Computed values

With r2SCAN, we obtain for Cu<sub>4</sub>Zr<sub>3</sub>Ge<sub>4</sub> [Immm] a volume of 15.7 Å3/atom.

With HSE06+D3, we obtain for Bi<sub>3</sub>O<sub>2</sub>Cl<sub>5</sub> [P-1] a volume of 23.1 Å3/atom.

With r2SCAN+rVV10, we obtain for TaCdLi<sub>3</sub>O<sub>5</sub> [P-1] a volume of 10.4 Å3/atom.

Calculations on AlNaSi [P4/nmm] with PBE yield a volume of 21.0 Å3/atom. In experiments on it, the volume is 21.03 Å³/atom (diffraction).

With r2SCAN, we obtain for cubic Laves phase Ru<sub>2</sub>La a volume of 18.8 Å3/atom. As measured, Ru2La (Fd-3m) has a volume of 19.05 Å³/atom (diffraction).

With r2SCAN+rVV10, we obtain for CuAu-ordered GaAlAs2 [P-4m2] a volume of 22.6 Å3/atom.

Calculations on Rh<sub>4</sub>BaCsGe<sub>4</sub> [P4/mmm] with r2SCAN yield a volume of 23.2 Å3/atom.

With r2SCAN, we obtain for PaSb [Fm-3m] a volume of 29.3 Å3/atom.

With r2SCAN+D4, we obtain for HgCl2 [C2/m] a volume of 28.5 Å3/atom. In the lab, HgCl2 (Pnma) shows a volume of 27.37 Å³/atom (diffraction).

Calculations on ZnBa<sub>2</sub>AsN [P-1] with r2SCAN yield a volume of 26.2 Å3/atom.

Calculations on Ga<sub>5</sub>CoU [P4/mmm] with r2SCAN yield a volume of 17.1 Å3/atom. When it is measured, the volume is 17.24 Å³/atom (diffraction).

Calculations on B2SeS [P-3m1] with r2SCAN+D4 yield a volume of 15.1 Å3/atom.

With r2SCAN+rVV10, we obtain for Pb<sub>2</sub>Na<sub>5</sub>Cl<sub>13</sub> [P-1] a volume of 26.8 Å3/atom.

With r2SCAN, we obtain for Al<sub>4</sub>Th [I4/mmm] a volume of 20.3 Å3/atom.

With r2SCAN, we obtain for PdNiHo<sub>2</sub>Sb<sub>2</sub> [P-4m2] (ISPIN = 1) a volume of 21.6 Å3/atom.

With r2SCAN, we obtain for GaRhSc<sub>2</sub> [Fm-3m] a volume of 17.7 Å3/atom.

Calculations on La<sub>2</sub>PBr<sub>2</sub> [R-3m] with vdW-DF3-opt2 yield a volume of 30.9 Å3/atom.

Calculations on inverse perovskite SrLiF<sub>3</sub> with r2SCAN+rVV10 yield a volume of 10.9 Å3/atom.

Calculations on marcasite-type osmium dinitride with r2SCAN yield a volume of 9.1 Å3/atom.

Calculations on Th<sub>2</sub>BiN<sub>2</sub> [I4/mmm] with PBE yield a volume of 23.5 Å3/atom. Experiment gives it a volume of 22.62 Å³/atom (diffraction).

Calculations on cubic perovskite HgCsCl<sub>3</sub> with HSE06+D3 yield a volume of 29.3 Å3/atom. Measurements on it find a volume of 32.20 Å³/atom (diffraction).

Calculations on Pb<sub>2</sub>TlBrCl<sub>6</sub> [P2<sub>1</sub>/m] with r2SCAN+rVV10 yield a volume of 28.7 Å3/atom.

With r2SCAN+rVV10, we obtain for tetragonal potassium azide [I4/mcm] a volume of 15.8 Å3/atom. Measurements on it find a volume of 16.62 Å³/atom (diffraction).

With r2SCAN, we obtain for Hg2PCl2 [C2/m] a volume of 24.1 Å3/atom.